DFT results

Compound	Space group	System	Theory	Remark	Result	experimental value
WSiC2	P6_3mc, hexagonal	biaxially strained by +3% in the (0001) plane	r²SCAN	-	lowest optical phonon at the zone centre (negative if imaginary) 56.71 cm⁻¹	-
rhombohedral graphite (C)	-	relaxed from R-3m polymorph 1	r2SCAN+rVV10	-	elastic constant C44 5.22 GPa; Poisson's ratio (Hill average) 0.205	C (Fd-3m): Poisson's ratio = 0.069 (isotropic average of measured elastic constants)
ZrSe2	Fm-3m	-	PBEsol	-	mean Fermi velocity 3.345 10⁵ m/s	-
NbAlTe4	I222, orthorhombic	-	rev-vdW-DF2	-	volume 34.7 Å³ per atom	-
TiZrO4	Cmmm, orthorhombic	-	LDA	-	computed smallest direct gap 2.310 eV	TiZrO4 (alloy, Pbcn): band gap = 3.65 eV (diffuse reflectance at room temperature)
MgSnGe2N4	Cm, monoclinic	-	PBEsol	-	volume 13.3 Å³ per atom	-
In4As3P	P-43m, cubic	uniaxial strain ∥ [001]: +1.5%	AM05	-	energy relative to the unstrained cell 0.947 meV/atom; uniaxial stress, positive in tension 0.769 GPa	-
Hf2PbSrO6	P4/mmm, tetragonal	lattice fixed to that of SrPbTi2O6	PBE	doubtful	mean electron mass 0.83 electron masses	-
MnAl2Te4	Fmm2	-0.8% biaxial strain in the (001) plane	PBEsol	-	largest spin moment on one atom 3.985 μB	-
Cu7InO4	C2/m, monoclinic	-	LDA+U	-	mean electron mass 0.24 electron masses	-
PbZnTe2	P3m1	-	rev-vdW-DF2	-	volume 36.3 Å³ per atom	-
Nb2N3	P-3m1	-	PBEsol	-	bulk modulus 318 GPa	Nb2N3 (Pnma): bulk modulus = 300 GPa (compression in a diamond anvil cell)
ZnSiPAs	R3m, rhombohedral	biaxially strained by -2% in the (0001) plane	PBEsol	doubtful: it includes the strain energy of another functional's geometry	energy relative to the unstrained cell -2.770 meV/atom	-
B7N6P	I-4m2	+2.25% biaxial strain in the (001) plane	PBEsol	-	strain normal to the (001) plane -1.281 %	-
Ga5P2As2Sb	Cm, monoclinic	biaxially strained by +2% in the (001) plane	PBEsol	-	volume 23.2 Å³ per atom	-
Bi4Re2CaSr	P4mm, tetragonal	-	SevenNet-0 (machine-learned potential)	-	volume 27.3 Å³ per atom	-
GeTeSe4	Cmmm, orthorhombic	at p = 3 GPa	PBEsol	-	volume 25.0 Å³ per atom	-
face-centered cubic Ta	-	-	TPSS	-	volume 18.5 Å³ per atom	Ta (P-421m): volume = 18.34 Å³/atom (diffraction)
GaTe	-	isolated sheet, +1.5% in-plane biaxial strain	SevenNet-l3i5+D3(BJ) (machine-learned potential)	-	lowest optical phonon at the zone centre (negative if imaginary) 30.53 cm⁻¹	-
NbTaO5	P2/m, monoclinic	biaxially strained by +1.2% in the (001) plane	r²SCAN	-	computed band gap 3.03 eV	-
Nb2CAl MAX phase	P63/mmc	-	r²SCAN	-	energy of formation -0.63 eV per atom	-
Ti2Nb2VN5	I4mm	-	PET-OMat-S (machine-learned potential)	-	volume 10.1 Å³ per atom	-
hexagonal HfB2	-	uniaxial strain ∥ [0001]: -3%	PBE	-	lowest optical phonon at the zone centre (negative if imaginary) 457.1 cm⁻¹	-
ZrHfSr2O6	I4/m, tetragonal	-1.5% equibiaxial strain in (001), other strain components zero	CHGNet 0.3.0 (machine-learned potential)	-	energy relative to the unstrained cell 5.811 meV/atom; mean in-plane stress, positive in tension -4.793 GPa	-
TiP	P-6m2, hexagonal	-	MACE-MPA-0 (machine-learned potential)	-	energy of formation -1.08 eV per atom	TiP (hexagonal, P63/mmc): formation enthalpy = -283 kJ/mol (298 K)
Pb2SnGe3	I-4m2, tetragonal	uniaxial strain ∥ [100]: +3%	PET-MAD-S 1.6 (machine-learned potential)	-	volume 31.5 Å³ per atom	-
Ga6S7	P2_1/m, monoclinic	-	PBEsol	without LO-TO splitting	top optical phonon 351 cm⁻¹	-
PtNi3GeSi3	Pm	+2% biaxial strain in the (010) plane	PBE	-	longest distance from Pt to its first shell of neighbours 2.911 Å; strain normal to the (010) plane -2.636 %	-
Ga6N3AsP2	P31m	-	PET-OMat-S (machine-learned potential)	-	bulk modulus 93 GPa	-
W2ZnCdO8	P2, monoclinic	biaxially strained by +3% in the (100) plane	PBEsol	-	computed smallest direct gap 2.833 eV	-
In4Ta3Zr3	Amm2, orthorhombic	-	PBE	-	volume 21.2 Å³ per atom	-
ZrCu	Pm-3m, cubic	+3% equibiaxial strain in (111), other strain components zero	SevenNet-0 (machine-learned potential)	-	energy relative to the unstrained cell 24.59 meV/atom; mean in-plane stress, positive in tension 7.168 GPa	-